DFT results

LuYO3 [P2/m, monoclinic] was studied in r²SCAN, where its static dielectric constant ε_0 equals 20.

InLuZn [P-62m, hexagonal] was studied in HSE06 (remark: doubtful), where its DOS within ~0.2 eV of E_F equals 0.238 states/eV per atom.

HgSe [Pnma, orthorhombic] was studied in r2SCAN+D3(BJ), where its lattice parameter along the a axis equals 8.407 Å, its cell length b equals 4.162 Å, its c equals 6.321 Å, its mass per unit volume equals 8.395 g cm⁻³, its average nearest-neighbor distance equals 2.567 Å and its mean Se–neighbor distance (3 nearest neighbors) equals 2.610 Å. When HgSe (cubic, F-43m) is measured, the density is 8.21 g/cm³ (298 K).

Rb2HOCl [P21/m] was studied in r²SCAN, where its one-third of the trace of the high-frequency dielectric tensor equals 2.319 and its directionally averaged long-wavelength refractive index equals 1.523.

MnP-type VS (+1.5% shear, axes [001] and [100]) was studied in GGA-PBEsol, where its average nearest-neighbor distance equals 2.304 Å, its shortest S–neighbor distance in the first coordination shell equals 2.291 Å and its distance from sulfur to the furthest atom in its first coordination sphere equals 2.488 Å.

Within LDA, V6PtSi [Pm-3, cubic] is found to have a G_H of 110.2 GPa, an isotropic Young's modulus in the Voigt–Reuss–Hill (VRH) scheme of 286.4 GPa, a second-order elastic constant C11 of 406.4 GPa, a second-order elastic constant C12 of 154.5 GPa, a second-order elastic constant C44 of 100.8 GPa and a Poisson's ratio (Hill) of 0.300.

Within PET-OMAD-S (machine-learned potential), ZnGeO3 [R32, rhombohedral] is found to have a volume per atom of 10 Å³/atom.

InTaO4 [Cmmm] was studied in TASK, where its calculated band gap equals 3.7 eV.

sphalerite ZnTe (+0.5% strain applied along the [111] axis) was studied in bond-order (force field), where its E(ε) − E(0) equals 0.146 meV/atom and its uniaxial tensile stress (negative in compression) equals 0.343 GPa.

Within GGA-PBEsol, LiHfPdGa [F-43m, cubic] (remark: without LO-TO splitting) is found to have a maximum zone-center phonon frequency (no LO-TO splitting) of 401 cm-1.

Within r²SCAN, In2CrN3 [C2/m, monoclinic] is found to have an incompressibility of 203 GPa.

Within r²SCAN, Ti3WC4 [R-3m] is found to have a formation energy from the elements of -0.8 eV/atom.

Within PET-OMAD-S (machine-learned potential), Ti2MoPt [Fm-3m, cubic] is found to have a longitudinal wave velocity of the polycrystalline aggregate of 5.305 km s⁻¹, a transverse elastic wave velocity in the polycrystal of 2.811 km s⁻¹ and a θ_D from elastic constants of 379.0 K.

TiPtSi [P63mc] was studied in HSE06, where its DOS within ~0.2 eV of E_F equals 0.249 states/eV per atom, its G_H equals 82.01 GPa, its isotropic Young's modulus in the Voigt–Reuss–Hill (VRH) scheme equals 213.4 GPa, its second-order elastic constant C11 equals 337.0 GPa, its second-order elastic constant C12 equals 171.2 GPa and its second-order elastic constant C13 equals 111.3 GPa.

Within r2SCANh, CdI2-type HfSe2 (+1.2% shear, axes [1-100] and [11-20]) is found to have a calculated band gap of 1.2 eV. Measurements on unstrained HfSe2 (P-3m1) find a band gap of 1.1 eV.

In3AlAs4 [P3m1] (-0.75% biaxial strain in the (0001) plane) was studied in DD-RSH-CAM, where its calculated lowest direct bandgap equals 0.880 eV.

hexagonal Sb2Te [P-3m1] (+3% biaxial strain in the (0001) plane) was studied in rev-vdW-DF2, where its DOS within ~0.2 eV of E_F equals 0.072 states/eV per atom, its E(ε) − E(0) equals 12.15 meV/atom and its mean biaxial stress (tension positive) equals 2.022 GPa.

CuSiO3 [Pmma, orthorhombic] was studied in r2SCAN+D3(BJ) (remark: not the ground state), where its volume per atom equals 11 Å³/atom. In experiments on CuSiO3 (R-3), the volume is 15.50 Å³/atom (diffraction).

Within AM05, pyrite-type ZnO2 is found to have a lowest zone-center optical phonon frequency (negative if imaginary) of 140.8 cm-1.

Within LDA, Ge7C [Cm] is found to have a formation energy from the elements of 0.3 eV/atom.

Within HISS+SOC, Hf3Si3N8 [R-3m] is found to have a second-order elastic constant C13 of 158.4 GPa, a second-order elastic constant C33 of 547.1 GPa, a second-order elastic constant C44 of 99.80 GPa, a Poisson's ratio (Hill) of 0.322, a longitudinal wave velocity of the polycrystalline aggregate of 7.084 km s⁻¹ and a transverse elastic wave velocity in the polycrystal of 3.630 km s⁻¹.

Within GGA-PBEsol, K3LuBr6 [R3] is found to have a G_H of 4.90 GPa, an isotropic Young's modulus in the Voigt–Reuss–Hill (VRH) scheme of 13.17 GPa, a second-order elastic constant C11 of 23.28 GPa, a second-order elastic constant C12 of 14.32 GPa and a second-order elastic constant C13 of 10.84 GPa.

Within r²SCAN, InP [P42/mnm] (remark: without LO-TO splitting) is found to have a maximum zone-center phonon frequency (no LO-TO splitting) of 348 cm-1. In experiments on InP (zinc blende, F-43m), the highest zone-centre phonon is 302 cm⁻¹ (confocal micro-Raman).

Within r²SCAN, Hf4PdCu [P4/mmm, tetragonal] is found to have a calculated band gap of 0.0 eV.

wurtzite ZnS (-1.2% strain applied along the [11-20] axis) was studied in GGA-PBEsol, where its E(ε) − E(0) equals 1.024 meV/atom and its uniaxial tensile stress (negative in compression) equals -1.145 GPa.

Li2SnGeS4 [I-42m, tetragonal] was studied in r²SCAN, where its formation energy from the elements equals -0.9 eV/atom.

Within LDA, orthorhombic SnS [Pnma, orthorhombic] (under biaxial strain of +2% in the (100) plane) is found to have a volume per atom of 24 Å³/atom. Experiment gives unstrained SnS (Pnma) a volume of 24.19 Å³/atom (diffraction).

Within HSE06, Li2RaPbSe4 [I-42m, tetragonal] is found to have a calculated band gap of 1.7 eV.

Within GGA-PBEsol, Hg4ZnSe5 [R3m] (remark: doubtful: two programs disagree under PBEsol) is found to have a lattice thermal conductivity at 300 K, averaged over x, y and z of 0.934 W/mK, a κ_L perpendicular to c at 300 K of 1.075 W/mK and a lattice thermal conductivity κ_L along c at 300 K of 0.654 W/mK.

AuSnBi [P3m1] was studied in GGA-PBEsol (remark: without LO-TO splitting), where its maximum zone-center phonon frequency (no LO-TO splitting) equals 133 cm-1.

Cd3InGa2P3Se3 [Cm, monoclinic] was studied in rMS-RPBEl, where its volume per atom equals 26 Å³/atom.

TiIrCoAl [F-43m, cubic] (P = 4 GPa) was studied in GGA-PBEsol, where its lowest zone-center optical phonon frequency (negative if imaginary) equals 194.0 cm-1.